Simulation summary

[PBE+D3(BJ)] (11-20) CaCd2P2 surface (#164), 8.6-Å-thick slab: electron affinity χ = 3.61 eV
[PBE] (110) ClCsITl surface (#99), 14.1-Å-thick slab: electron affinity χ = 1.99 eV
[PBE+D3(BJ)] chalcopyrite AgGaS2 (I-42d), (110) surface, 8.0 Å film: electron affinity χ = 3.97 eV
[HSE06@PBE] 3C-SiC (F-43m), (110) surface, 6.2 Å film, hydrogen-capped: electron affinity χ = 2.32 eV
[AM05] CdSiP2 (cadmium silicon diphosphide), film with its surfaces parallel to the (11-20) planes, ~8 Å thick, indexed on the ordered crystal's axes, outermost P replaced by Sb: electron affinity χ = 4.21 eV
[vdW-DF-cx] Hg2PI (R3m), sheet, 2 layers (remark: doubtful: the k-points may have missed a band edge, or a crossing of bands): electron affinity χ = 3.57 eV
[revPBE] (100) monoclinic zirconium oxide surface, 5.1-Å-thick slab: electron affinity χ = 3.59 eV [experiment: ZrO2 (phase not stated): electron affinity = 2.4 eV]
[LDA] Sb2Se2Te (#160), nanosheet, 3-layer-thick film (remark: doubtful): electron affinity χ = 4.58 eV
[HSE06@PBE] (010) BaF2I2Sr surface (#11), 4.6-Å-thick slab: electron affinity χ = 1.61 eV
[LDA] Bi3SbSe6, neutral missing Se atom (v_Se) (site 2 of 6) in a sheet, supercell size: 20 atoms (remark: doubtful): electron affinity χ = 4.92 eV
[PBE+D3(BJ)] GeSiCSn (P3m1), (11-20) surface, 3.8 Å film: electron affinity χ = 3.99 eV
[r2SCAN+rVV10] MoTe4W (#59), nanosheet, 4-layer-thick film: electron affinity χ = 3.93 eV
[PBEsol] (11-20) AsGaInSb surface (#156), 8.7-Å-thick slab: electron affinity χ = 3.85 eV
[PBEsol] TiNiSi (F-43m), (110) surface, 7.8 Å film: electron affinity χ = 4.02 eV
[PBE0@PBE] anatase HfO2 (I41/amd), (100) surface, 6.0 Å film: electron affinity χ = 1.46 eV [experiment: HfO2 (phase not stated): electron affinity = 2.7 eV]
[TPSS] ZnO (zinc(II) oxide) (#216), (110) face, 9.8-Å-thick slab: electron affinity χ = 4.71 eV [experiment: ZnO (wurtzite, P63mc): electron affinity = 4.35 eV]
[HSE06@PBE] (110) CdTe2Zn surface (#122), 4.5-Å-thick slab: electron affinity χ = 2.93 eV
[PBEsol] (10-10) AlInO3 surface (#194), 8.5-Å-thick slab: electron affinity χ = 4.37 eV
[LDA] BP (boron monophosphide) (#187), nanosheet, 3-layer-thick film: electron affinity χ = 4.77 eV
[rev-vdW-DF2] HfSSe (#12), nanosheet, 2-layer-thick film: electron affinity χ = 5.37 eV
[PBE] HfWO4 (P-1), (100) surface, 10.0 Å film: electron affinity χ = 3.42 eV
[rev-vdW-DF2] B2CSe (#160), nanosheet, 4-layer-thick film (remark: doubtful): electron affinity χ = 3.81 eV
[LDA] Pb5S3Se2 (R-3m), (11-20) surface, 4.2 Å film: electron affinity χ = 3.52 eV
[WC] (110) zinc blende ZnS surface, 3.8-Å-thick slab: electron affinity χ = 3.29 eV [experiment: electron affinity = 3.8 eV ((110) face, photoemission ionisation energy minus band gap)]